r²SCAN+SOC predicts that orthorhombic TiTa2C2 in Immm has a cell volume per atom of 13 Å³ per atom. rVV10 gives TiF in R-3m (+2% biaxial strain in the (0001) plane) a cell volume per atom of 14 Å³ per atom. LDA predicts that hexagonal SrAg2Al3 in P6/mmm has a cell volume per atom of 19 Å³ per atom. MS0 predicts that CeNiO3 in R-3c has a cell volume per atom of 11 Å³ per atom. PBEsol predicts that tetragonal zirconium diantimonide (ZrSb2) in P4/nmm has a cell volume per atom of 24 Å³ per atom. In experiments on ZrSb2 (Pnnm), the volume is 24.13 Å³/atom (diffraction). PET-MAD-S 1.6 (machine-learned potential) gives orthorhombic ScIn2AlN4 in Amm2 a cell volume per atom of 14 Å³ per atom. r2SCAN gives monoclinic PbSnSSe in P2/m (-1% axial strain in the [100] direction) a cell volume per atom of 27 Å³ per atom. PBEsol predicts that Al6PAs2Sb3 in P3m1 has a cell volume per atom of 26 Å³ per atom. PBEsol predicts that hexagonal MgCu6In in P-6m2 has a cell volume per atom of 13 Å³ per atom. mBEEF gives MnRuAuAl in F-43m a cell volume per atom of 14 Å³ per atom. r2SCAN gives cubic CrCo3 in Pm-3m a cell volume per atom of 10 Å³ per atom. LDA predicts that tetragonal Li2CdSnTe4 in I-42m has a cell volume per atom of 31 Å³ per atom. PBEsol predicts that Sr2TeCl2 in P-3m1 has a cell volume per atom of 31 Å³ per atom. LDA gives PtAgCu in P3m1 a cell volume per atom of 14 Å³ per atom. LDA gives Na4H2O2BrCl in Pm a cell volume per atom of 15 Å³ per atom. optB88-vdW predicts that tetragonal HfZn2Si in P4/mmm has a cell volume per atom of 16 Å³ per atom. HSE06 gives rhombohedral AgAl4 in R-3m (+1% axial strain in the [11-20] direction) a cell volume per atom of 17 Å³ per atom. r²SCAN+SOC gives tetragonal ScPt2Cu in I4/mmm a cell volume per atom of 15 Å³ per atom. HSE06 predicts that triclinic TaNbW2Mo8 in P-1 (+1.2% biaxial strain parallel to (100)) has a cell volume per atom of 16 Å³ per atom. SevenNet-l3i5+D3(BJ) (machine-learned potential) gives rhombohedral Ba2OsBiO6 in R-3 (P = 6 GPa) (remark: not the ground state) a cell volume per atom of 15 Å³ per atom. MACE-MPA-0 (machine-learned potential) gives monoclinic Cu10InSn in C2/m a cell volume per atom of 14 Å³ per atom. HISS gives orthorhombic Hf2ZrGa3 in Cmmm a cell volume per atom of 18 Å³ per atom. r2SCAN predicts that tetragonal TiZnGa2 in P4/mmm has a cell volume per atom of 15 Å³ per atom. r²SCAN-L predicts that tetragonal ZrInAl2 in P4/mmm has a cell volume per atom of 19 Å³ per atom. PBEsol gives tetragonal V3Cu2 in I4/mmm a cell volume per atom of 12 Å³ per atom. PET-OMAD-S (machine-learned potential) gives monoclinic Hf3NbAl2 in C2/m a cell volume per atom of 19 Å³ per atom. OFR2 gives Pb3SnSeTe3 in P4/mmm a cell volume per atom of 32 Å³ per atom. PET-MAD-S 1.6 (machine-learned potential) gives tetragonal YNbSn in P4/nmm a cell volume per atom of 24 Å³ per atom. r2SCAN gives monoclinic Ag2B2SeTe3 in C2 (-1.5% biaxial strain parallel to (001)) a cell volume per atom of 22 Å³ per atom. LAK predicts that fluorite-type lutetium dihydride in Fm-3m has a cell volume per atom of 11 Å³ per atom. Measurements on it find a volume of 10.62 Å³/atom (diffraction). r2SCAN predicts that tetragonal Ba4SbTe2I in I4/mmm has a cell volume per atom of 45 Å³ per atom. TM predicts that L21 ScPt2In has a cell volume per atom of 17 Å³ per atom.